{"compound": "PbCu2O3", "space_group": "Cmmm", "method": "PBEsol", "volume [Å³/atom]": 13}
{"compound": "Ba6Ni5O15", "space_group": "R32", "system": "external pressure of 6 GPa", "method": "PBEsol", "net moment [μB/atom]": 0.1}
{"compound": "NaCl-type YTe", "measured": "volume = 28.57 Å³/atom (diffraction)", "method": "PBEsol+SOC", "volume [Å³/atom]": 28}
{"compound": "B1 KF", "measured": "band gap = 10.8 eV (rock salt, mostly low-temperature values)", "method": "LDA", "calculated smallest direct gap [eV]": 6.423}
{"compound": "C6H5NO2", "space_group": "P-1", "system": "at 0.5 GPa", "method": "M06-SX", "calculated smallest direct gap [eV]": 4.855}
{"compound": "MgZn2Se3", "space_group": "P-3m1", "method": "PBEsol", "volume [Å³/atom]": 19}
{"compound": "Cu2VGaO4", "space_group": "P-6m2", "method": "MACE-MPA-0 (machine-learned potential)", "shear modulus (Hill average) [GPa]": 46.29, "Young's modulus (Hill average) [GPa]": 124.7, "elastic constant C11 [GPa]": 180.9, "elastic constant C12 [GPa]": 79.34, "elastic constant C13 [GPa]": 99.03, "elastic constant C33 [GPa]": 390.1}
{"compound": "cubic BaTiO3", "space_group": "Pm-3m", "measured": "band gap = 3.41 eV (thermal gap from high-temperature equilibrium conductivity (above 600 C), conductivity minimum vs PO2)", "method": "HSE06", "calculated band gap [eV]": 3.2}